Calculated properties

r2SCAN meta-GGA predicts that the (001) surface of AgCu2VTe4 in P-42m (remark: may be polar) has a surface energy of 0.42 J/m².
RPBE predicts that the (101) surface of ZrCoSi in Pnma (remark: on (101), next to Co, Si and Zr) has an energy of N2's fragments side by side in RPBE of -1.12 eV.
HSE06+D3 predicts that WK<sub>2</sub>S<sub>4</sub> in Pnma has a formation energy of -1.03 eV per atom.
r2SCAN+rVV10 predicts that Rb<sub>15</sub>GaBF<sub>4</sub>Br<sub>15</sub> in R3m has a density of 3.43 g/cm³, an energy above competing phases of 27 meV/atom and a cohesive energy of 3.43 eV/atom.
r2SCAN meta-GGA predicts that IrNi<sub>40</sub>CuTe<sub>32</sub> in Pm has a bulk modulus of 57 GPa.
When In0.25Ga0.75N (alloy, wurtzite, P63mc) is measured, the band gap is 2.71 eV (film, spectroscopic ellipsometry). DD-r2SCANH with spin-orbit coupling predicts that famatinite-type In<sub>0.25</sub>Ga<sub>0.75</sub>N has a calculated band gap of 2.44 eV.
r2SCAN meta-GGA gives ZnBeFe<sub>14</sub> in P4/mmm a bulk modulus of 163 GPa.
HSE06 hybrid DFT gives AlSi<sub>6</sub>C<sub>7</sub>H in P-3m1 a calculated band gap of 2.91 eV.
r2SCAN meta-GGA gives Dy<sub>4</sub>O<sub>5</sub>S in P2/m (remark: 4f moments left out) a magnetic moment of 0.00 μB per atom.
r2SCAN+U predicts that perovskite CuSeO<sub>3</sub> has a density of 5.40 g/cm³ and an energy above competing phases of 17 meV/atom.
r2SCANh gives BeHfMg<sub>11</sub>Si<sub>11</sub>As<sub>24</sub> in P1 a volume of 23.2 Å³ per atom.
HSE06 hybrid DFT predicts that Li2AgI3 in C2/m has a calculated least direct gap of 3.61 eV.
HSE06 hybrid DFT gives Zn<sub>13</sub>K<sub>2</sub>Te<sub>14</sub> in P4<sub>2</sub>/nmc a calculated band gap of 2.04 eV.
HSE06 hybrid DFT predicts that BiLu<sub>3</sub>Rb<sub>4</sub>O<sub>8</sub> in P6<sub>3</sub>/mmc has a calculated band gap of 3.70 eV.
r2SCAN+U gives CrFe<sub>3</sub>Li<sub>4</sub>O<sub>8</sub> in C222 a formation energy of -2.05 eV per atom.
HSE06 hybrid DFT gives BaHgO2 in R-3m a magnetic moment of 0.00 μB per atom.
HSE06 hybrid DFT predicts that CuGeSi<sub>3</sub>As<sub>3</sub> in Pmn2<sub>1</sub> has a calculated band gap of 0.62 eV.
r2SCAN+rVV10 predicts that VS<sub>2</sub> in P6<sub>3</sub>/mmc has a calculated band gap of 0.00 eV.
HSE06 hybrid DFT predicts that Ta<sub>2</sub>Cs<sub>3</sub>As<sub>4</sub>O<sub>12</sub>I in R-3 has a calculated least direct gap of 4.64 eV and a calculated band gap with spin-orbit coupling of 4.33 eV.
r2SCAN meta-GGA predicts that Al<sub>3</sub>Ga<sub>5</sub>Be<sub>4</sub>O<sub>16</sub> in P-1 has an electronic permittivity by r2SCAN of 3.39.
r2SCAN meta-GGA gives Ti<sub>3</sub>SrO<sub>7</sub> in Cmce a volume of 11.8 Å³ per atom.
r2SCAN meta-GGA gives CuZr<sub>5</sub>Ge<sub>3</sub> in P6<sub>3</sub>/mcm a density of 7.29 g/cm³, a cohesive energy of 5.62 eV/atom and a states at Fermi level of 0.666 per eV per atom.
r2SCAN meta-GGA gives an ordered OsGe<sub>0.25</sub>Si<sub>0.75</sub>(01-18) slab in R-3m a work function of 4.99 eV.
r2SCAN meta-GGA gives a neutral Ir vacancy in SrIr2 in Fd-3m a change of the net moment by a vacancy of -2.75 μB.